First-principles data

## (010)-oriented Y4ZnGa3 surface (Imm2), 8.6 Å film
r2SCAN meta-GGA results
DOS near EF (about ±0.2 eV): 0.901 states/eV per atom

## AgAuCd4Ga2O8 (C2)
SevenNet-0 (machine-learned potential) results
remark: doubtful: the cell and its end members may not have kept one structure
E_mix (ref. AgCd2GaO4 and AuCd2GaO4, both Aem2): -5.023 meV/atom

## InSb (P4/nmm)
DFT (PBEsol) results
volume per atom: 27.5 Å3/atom
lab value: InSb (F-43m): volume 33.85 Å³/atom (diffraction)

## YGe3 (Cmcm)
DFT (PBEsol) results
volume per atom: 20.0 Å3/atom

## RhPtCu2 (Cm), Au substituting for Pt, 1 in 9
HSE06 hybrid DFT results
DOS near EF (about ±0.4 eV): 0.552 states/eV per atom

## In3AlO6 (R-3), Zn substituting for Al (site 1 of 2), 1 in 4
r2SCAN meta-GGA results
lattice parameter a: 8.900 angstrom
unit-cell parameter c: 10.53 angstrom
average distance from the dopant site to its 6 nearest neighbors: 2.030 angstrom
volumetric strain based on volume per atom: 1.399 %

## Cr4SnSe8 (R-3m), neutral V(Se) (site 2 of 2), 26-atom cell
DFT (PBEsol) results
remark: doubtful: the cells may differ in a second way, such as a distortion that only some of them made, so their differences needn't come from the stated change
average outward relaxation of the first-neighbor shell around the defect: 0.106 angstrom
displacement d_max of the most displaced host atom: 1.221 angstrom

## Y4Sb3Bi (Pm-3m), neutral V(Y) (next to 6 Sb), 32-atom cell
r2SCAN meta-GGA results
remark: doubtful
cell spin magnetic moment: 0.357 μ_B
max. atomic spin moment ms: 0.027 μ_B